Calculated properties

SnHfO4 (space group P-421m) | PET-MAD-S 1.6+D3(BJ) (machine-learned potential) | bulk modulus: 219 GPa
ordered Mg₀.₇₅Zn₀.₂₅O (space group P4/mmm) | PBEsol | bulk modulus: 167 GPa
face-centered cubic platinum | PBE | bulk modulus: 251 GPa [expt.: bulk modulus 278.3 GPa (298 K, isothermal)]
Hg₄InSr₂Tl (space group R3̄m) | MACE-MPA-0 (machine-learned potential) | bulk modulus: 29 GPa
Pt₃S₂Se₄ (space group C2/m) | PET-MAD-S 1.6+D3(BJ) (machine-learned potential) (remark: doubtful: it relaxed to a cell whose proportions differ from the given one's by over 8%) | bulk modulus: 46 GPa
AlAs₃In₃Sb (space group P3m1) | PBEsol | bulk modulus: 54 GPa
tellurium-I | PBE | bulk modulus: 21 GPa [expt.: bulk modulus 23 GPa (measurement temperature between 1 and 300 K)]
AlAs₃In₂ (space group P3m1) | revPBE+D3(BJ) | bulk modulus: 62 GPa
F₂SZr (space group P4/mmm) | r2SCAN | bulk modulus: 96 GPa
sodium tellurate (space group Fddd) | SevenNet-l3i5 (machine-learned potential) | bulk modulus: 29 GPa
NaLaTi2O6 (space group P4/mmm) | PBEsol | bulk modulus: 192 GPa
graphite (C) (space group P63/mmc) | rev-vdW-DF2 | bulk modulus: 160 GPa [expt.: bulk modulus 33.8 GPa (graphite, high-pressure compression)]
ZnGeN2 (space group R3m) | SevenNet-l3i5 (machine-learned potential) | bulk modulus: 157 GPa
Al₂GaInO₆ (space group R3) | SevenNet-0 (machine-learned potential) | bulk modulus: 192 GPa
LiScCo4Se8 (space group F-43m) | PBEsol | bulk modulus: 82 GPa
Cu₂GaInO₄ (space group P3̄m1) | MACE-MPA-0 (machine-learned potential) | bulk modulus: 129 GPa
In4SbP3 (space group P-43m) | r2SCAN+D3(BJ)-ATM | bulk modulus: 62 GPa
CdMgHg2STe3 (space group Aem2) | PET-OMat-S (machine-learned potential) | bulk modulus: 36 GPa
Pb₂Se₃Sn (space group P3̄m1) | PBEsol | bulk modulus: 56 GPa
As₂CCa₃Ti (space group P6̄m2) | SevenNet-l3i5 (machine-learned potential) (remark: doubtful: it relaxed to a cell whose proportions differ from the given one's by over 8%) | bulk modulus: 65 GPa
As₃BiNi₄ (space group Pmm2) | MACE-MPA-0 (machine-learned potential) | bulk modulus: 118 GPa
N₄ScSn₃ (space group Pm3̄m) | MACE-MPA-0 (machine-learned potential) | bulk modulus: 112 GPa
WZ indium arsenide | GFN1-xTB (tight binding) | bulk modulus: 53 GPa [expt.: InAs (F-43m): bulk modulus 57.9 GPa (from measured elastic constants)]
YCu (space group Pm-3m) | PBE | bulk modulus: 69 GPa [expt.: bulk modulus 70.1 GPa (single crystal, from measured single-crystal elastic constants)]
CdI2-type zirconium diselenide | rev-vdW-DF2 | bulk modulus: 33 GPa
MgZnO2 (space group P3m1) | LDA | bulk modulus: 146 GPa
Hf₂N₅Nb₃ (space group R3̄m) | PET-OMat-S (machine-learned potential) | bulk modulus: 271 GPa
ordered HgS₀.₂Se₀.₈ (space group I4̄m2) | Stillinger-Weber (force field) | bulk modulus: 55 GPa
copper gallium oxide (space group R3m) | SevenNet-l3i5 (machine-learned potential) | bulk modulus: 101 GPa [expt.: CuGaO2 (delafossite, R-3m): bulk modulus 202 GPa (powder)]
ZrO2 (space group P42/nmc) | PBEsol | bulk modulus: 189 GPa [expt.: ZrO2 (ZrO2 type, 7-coordinated, P21/c): bulk modulus 210 GPa]
AlO₆ScY₂ (space group R3) | SevenNet-l3i5 (machine-learned potential) | bulk modulus: 156 GPa
Pt₅Th (space group P6/mmm) | PET-OMat-S (machine-learned potential) | bulk modulus: 194 GPa